## BeAl2Te3Se (P1), -3% uniaxial strain along [100]
PBEsol results
mean atomic volume: 26.3 A^3/atom

## Zn7Se2S4Te (Cm)
Stillinger-Weber (force field) results
mean atomic volume: 22.1 A^3/atom

## calcium titanium oxide Ca2TiO4 (I4/mmm)
MACE-MPA-0 (machine-learned potential) results
mean atomic volume: 12.7 A^3/atom

## Hg6S2Se3Te (P3m1)
r²SCAN results
mean atomic volume: 29.3 A^3/atom

## intermetallic AuCuCoSn (P3m1)
r²SCAN results
mean atomic volume: 16.9 A^3/atom

## RuRhZnSn (F-43m)
HISS results
mean atomic volume: 14.6 A^3/atom

## palladium nickel oxide PdNiO2 (R-3m), -1% biaxial strain in the (0001) plane
r²SCAN-L results
mean atomic volume: 10.6 A^3/atom

## potassium vanadium chloride KVCl6 (R-3)
BEEF-vdW results
mean atomic volume: 28.1 A^3/atom

## titanium molybdenum aluminum nitride Ti2MoAlN2 (Imm2)
LDA results
mean atomic volume: 11.6 A^3/atom

## Sn5PbC4Ge2 (P1)
PBEsol results
mean atomic volume: 19.9 A^3/atom

## molybdenum tin phosphide Mo2SnP (Pmn2_1)
HSE06 results
mean atomic volume: 16.6 A^3/atom

## Ga5PAsSb3 (R3m), +1.5% uniaxial strain along [11-20]
HSE06 results
mean atomic volume: 26.2 A^3/atom

## 1T-TaTe2 (P-3m1)
vdW-DF-cx results
mean atomic volume: 26.1 A^3/atom
experiment: TaTe2 (C2/m): volume = 26.32 Å³/atom (diffraction)

## Bi2O2Se (I4/mmm)
LDA results
mean atomic volume: 17.8 A^3/atom
experiment: volume = 18.49 Å³/atom (diffraction)

## Al4AsSbBi2 (P2/m), at 1.5 GPa
HSE06 results
mean atomic volume: 22.7 A^3/atom

## ScMg6Y (P4/mmm)
HSE06 results
mean atomic volume: 24.2 A^3/atom

## Ti2Nb2N3 (I4/mmm)
r²SCAN+SOC results
mean atomic volume: 11.3 A^3/atom

## Cs3AgO (P63/mmc)
r²SCAN results
mean atomic volume: 40.6 A^3/atom

## intermetallic WPtCu (P-6m2)
PBEsol results
mean atomic volume: 13.9 A^3/atom

## intermetallic ZrCu2Cd (Fm-3m)
PET-OMAD-S (machine-learned potential) results
mean atomic volume: 15.7 A^3/atom

## ZrHfGa6 (P4/mmm)
PBEsol results
mean atomic volume: 16.7 A^3/atom

## CuGa2AsS2 (I-4m2), +1% uniaxial strain along [100]
r²SCAN results
mean atomic volume: 20.1 A^3/atom

## Pd2PtIn3 (P-3m1)
HSE06 results
mean atomic volume: 17.5 A^3/atom

## intermetallic BaCaMg2 (P4/mmm)
HSE06 results
mean atomic volume: 36.5 A^3/atom